crystal, symmetry, system, method, remark, magnetic moment per atom [μB/atom], experiment
pyroxene-type iron metagermanate (001), -, 10.0 Å film, EV93, -, 0.80, -
RuRhCo (110), I4mm, 9.3 Å film, HSE, "doubtful: the cells may be in different spin or electronic states, so their differences needn't come from the stated change", 1.15, -
CsUAuSe3 (110), Cmcm, 8.0 Å film, DFT-LDA, -, 0.33, -
Fe5Co4Ge, C2/m, -, r²SCAN, -, 2.07, -
FeCoB2, Amm2, -, GGA-PBEsol, -, 0.16, -
Sr3Co2O4Cl2, I4/mmm, -, HSE12s, -, 0.55, -
FeCo4Ni4, I4/mmm, -, GGA-PBEsol, -, 1.29, -
Ba2CoB2O6, C2/m, "(010) surface, 7.9 Å film", PBEsol+U, not the ground state, 0.27, -
beta-cobalt pyroarsenate (110), C2/m, 9.9 Å film, r2SCAN+rVV10, -, 0.55, -
CrMnIrSi (110), F-43m, 4.1 Å film, GGA-PBEsol, -, 1.93, -
Mn2FeGa (110), Fm-3m, 8.2 Å film, GGA-PBEsol, -, 1.89, -
Mn2Ge, I4/mmm, "(100) surface, 8.8 Å film", GGA-PBEsol, -, 1.46, -
GdTlSe2 (11-20), R-3m, 6.2 Å film, GGA-PBEsol, -, 1.75, -
Tl2ReCl2Br4 (001), C2/m, 17.7 Å film, GGA-PBEsol, not the ground state, 0.33, -
Fr3FeF6 (110), Fm-3m, 6.8 Å film, HSE, -, 0.50, -
PtNi6Zn2, C2/m, -, GGA-PBEsol, -, 0.22, -
HfFeGe (001), I4/mmm, 13.1 Å film, GGA-PBEsol, -, 0.21, -
CrAg3S4, Fmm2, -, GGA-PBEsol, -, 0.12, -
Co4Ag4Cu3Ru, Cm, -, GGA-PBEsol, -, 0.63, -
MnFeNiGa (110), F-43m, 4.0 Å film, HISS, -, 2.00, -
Sc4CoNi3 (110), P4/mmm, 11.0 Å film, r²SCAN, -, 0.13, -
Rh5CoAl4 (110), P4/mmm, 8.3 Å film, r²SCAN, -, 0.32, -
TiAl3-type VPt3, -, -, GGA-PBEsol, -, 0.12, "saturation moment per atom 0.025 μB (4.2 K, high-field magnetization to 150 kOe)"
Mg13Mn, C2/m, "(110) surface, 14.2 Å film", DFT-LDA, not the ground state, 0.20, -
FeRhPd (100), P4/nmm, 5.4 Å film, DFT-LDA, -, 1.28, -
Fe5O8 (110), C2/m, 14.3 Å film, GGA-PBEsol, -, 1.18, -
MnNiF6, R-3, "(11-20) surface, 4.9 Å film", LDA+U, -, 0.62, -
Ni2AuCu (100), I-4m2, 5.5 Å film, HSE, doubtful, 0.52, -
Fe3Ga2, R-3m, -, GGA-PBEsol, -, 1.23, -
FePt3Ni3 (11-20), R3m, 4.0 Å film, GGA-PBEsol, -, 0.98, -
Ti3Au5, P4/mmm, "(110) surface, 7.2 Å film", r²SCAN, -, 0.46, -
Ta2VO6, P-31m, -, r²SCAN, -, 0.33, -